Calculated properties

Task: estimate the vdW-DF2 result for Na₂In₂SiS₆ (Cc).
Answer: atomic volume 26.7 Å3/atom
Measurements on it find a volume of 24.43 Å³/atom (293 K, diffraction).

Task: estimate the AM05 result for thallium vanadium sulfide (I4̄3m).
Answer: atomic volume 26.6 Å3/atom
Experiment gives it a volume of 26.41 Å³/atom (diffraction).

Q: What does PBE+U give for Na3VB6O13 (P212121) (remark: it relaxed far from the starting structure)?
A: The atomic volume is 11.3 Å3/atom.
As measured, it has a volume of 10.77 Å³/atom (273 K, diffraction).

Task: estimate the PBE+D3 result for orthorhombic bismuth tungstate (Pca2₁).
Answer: atomic volume 13.9 Å3/atom
Experimentally, it has a volume of 13.55 Å³/atom (diffraction).